Task: estimate the r2SCAN+U result for orthorhombic KAgCrO4 (Cmcm, no. 63) (no spin).
Answer: atomic volume 15 Å^3/atom

Task: estimate the r2SCAN result for ScCo6SiP3 (P-6m2).
Answer: atomic volume 11 Å^3/atom

Q: What does r2SCAN give for tetragonal VZn (P4/nmm, no. 129)?
A: The atomic volume is 14 Å^3/atom.

Q: What does r2SCAN give for tetragonal YIrSbO (P4/nmm, no. 129)?
A: The atomic volume is 18 Å^3/atom.

Task: estimate the r2SCAN result for MnCr2O4 (Fd-3m).
Answer: atomic volume 11 Å^3/atom
When it is measured, the volume is 10.72 Å³/atom (diffraction).

Task: estimate the r2SCAN result for KBe2(BO3)F2 (R-3c).
Answer: atomic volume 12 Å^3/atom
In experiments on it, the volume is 11.75 Å³/atom (291 K, diffraction).

Task: estimate the r2SCAN+rVV10 result for Na2CuInBr6 (R3).
Answer: atomic volume 28 Å^3/atom

Q: What does r2SCAN+D4 give for tetragonal PrOI (P4/nmm, no. 129)?
A: The atomic volume is 26 Å^3/atom.
In the lab, it shows a volume of 25.49 Å³/atom (diffraction).